{"formula": "Cu₂ScAlO₄", "sg": "P3̄m1", "xc": "PBEsol+U", "volume [Å³/atom]": 11.4}
{"formula": "CoV₂Se₄", "sg": "C2/m", "xc": "DFT-LDA", "volume [Å³/atom]": 15.9}
{"formula": "GaAl₃Sb₄", "sg": "R3m", "case": "biaxially strained by +1.5% in the (0001) plane", "xc": "PET-OMat-S (machine-learned potential)", "volume [Å³/atom]": 30.9}
{"formula": "wurtzite SnC", "sg": "P63mc", "xc": "DFT (PBEsol)", "volume [Å³/atom]": 15.9}
{"formula": "NaCl-type zinc telluride", "xc": "DFT (PBEsol)", "volume [Å³/atom]": 22.6, "lab value": "ZnTe (F-43m): volume 28.22 Å³/atom (diffraction)"}
{"formula": "tetragonal LaVO4", "sg": "I41/amd", "xc": "DFT (r2SCAN)", "volume [Å³/atom]": 15.2, "lab value": "LaVO4 (P21/c): volume 13.91 Å³/atom (diffraction)"}
{"formula": "NaFeO2", "sg": "C2/m", "xc": "DFT (PBE)", "volume [Å³/atom]": 10.9, "lab value": "NaFeO2 (Pna21): volume 13.60 Å³/atom (diffraction)"}
{"formula": "Ga4N3Sb", "sg": "P3m1", "case": "at 2 GPa", "xc": "DFT (PBEsol)", "volume [Å³/atom]": 14.6}
{"formula": "HfNbO₄", "sg": "P4̄m2", "case": "under 15 GPa", "xc": "SevenNet-0 (machine-learned potential)", "volume [Å³/atom]": 10.4}
{"formula": "CsAuCuCl₃", "sg": "Ama2", "xc": "DFT (PBE)", "volume [Å³/atom]": 32.0}
{"formula": "Cd₃AsP", "sg": "Cmme", "xc": "DFT (PBE)", "volume [Å³/atom]": 25.7}
{"formula": "WReS2Te2", "sg": "P-6m2", "xc": "rev-vdW-DF2", "volume [Å³/atom]": 21.3}
{"formula": "CuSe", "sg": "P4/nmm", "case": "-0.8% uniaxial strain along [110]", "xc": "PBE+D3(BJ)", "volume [Å³/atom]": 18.0, "lab value": "unstrained CuSe (P63/mmc): volume 19.31 Å³/atom (diffraction)"}
{"formula": "WSn2", "sg": "P6422", "xc": "DFT (PBE)", "volume [Å³/atom]": 19.9}
{"formula": "GeTi₃C₃Sn", "sg": "Pm", "xc": "DFT (PBEsol)", "volume [Å³/atom]": 15.2}
{"formula": "L10 NiPd", "case": "P4/mmm ordering, 67% unlike pairs", "xc": "MEAM (force field)", "volume [Å³/atom]": 13.1}
{"formula": "Na₂Ba₆BiSbO₁₂", "sg": "R3̄", "xc": "SevenNet-l3i5 (machine-learned potential)", "volume [Å³/atom]": 17.6}
{"formula": "SrBi₂TiO₆", "sg": "R32", "xc": "SevenNet-l3i5 (machine-learned potential)", "volume [Å³/atom]": 16.5}
{"formula": "Hf₃CN₂", "sg": "C2/m", "xc": "AM05", "volume [Å³/atom]": 11.7}
{"formula": "SbAlPAs", "sg": "P3m1", "xc": "DFT-LDA", "volume [Å³/atom]": 26.2}
{"formula": "Ga₃AlSb₂As₂", "sg": "Pmm2", "case": "biaxially strained by +1% in the (100) plane", "xc": "PET-OMat-S (machine-learned potential)", "volume [Å³/atom]": 27.2}
{"formula": "Sc₇InN₈", "sg": "P2/m", "case": "[001] axis strained uniaxially by -2.4%", "xc": "PET-OMAD-S (machine-learned potential)", "volume [Å³/atom]": 11.2}
{"formula": "antimony triselenide", "sg": "C2/m", "xc": "PBE+D3(BJ)", "volume [Å³/atom]": 26.1, "lab value": "Sb2Se3 (Pnma): volume 26.92 Å³/atom (diffraction)"}
{"formula": "Ge₂HfTiO₆", "sg": "I4mm", "case": "under 6 GPa", "xc": "PET-MAD-S 1.6 (machine-learned potential)", "volume [Å³/atom]": 12.4}
{"formula": "HfSi₂C₃", "sg": "P3m1", "xc": "MACE-MPA-0 (machine-learned potential)", "volume [Å³/atom]": 12.4}
{"formula": "monoclinic ZrO2", "sg": "P21/c", "case": "+3% biaxial strain in the (001) plane", "xc": "rigid-ion Morse (force field)", "volume [Å³/atom]": 12.2, "lab value": "unstrained ZrO2 (P21/c): volume 11.74 Å³/atom (diffraction)"}
{"formula": "Co7NiSi8", "sg": "R3", "case": "+1.5% biaxial strain in the (0001) plane", "xc": "DFT (PBEsol)", "volume [Å³/atom]": 10.8}
{"formula": "CaCo₂PAs", "sg": "I4mm", "xc": "DFT (PBEsol)", "volume [Å³/atom]": 14.7}
{"formula": "MnNiC₂O₆", "sg": "R3̄", "xc": "DFT (PBE)", "volume [Å³/atom]": 9.9}
{"formula": "Al₃B₅C", "sg": "Amm2", "xc": "SevenNet-0 (machine-learned potential)", "volume [Å³/atom]": 9.1}
{"formula": "AlGaHfMoO₈", "sg": "Cm", "case": "biaxially strained by -1.2% in the (010) plane", "xc": "PET-MAD-S 1.6 (machine-learned potential)", "volume [Å³/atom]": 12.1}
{"formula": "Ti₄MoC₅", "sg": "R3̄m", "xc": "PET-OMat-S (machine-learned potential)", "volume [Å³/atom]": 10.2}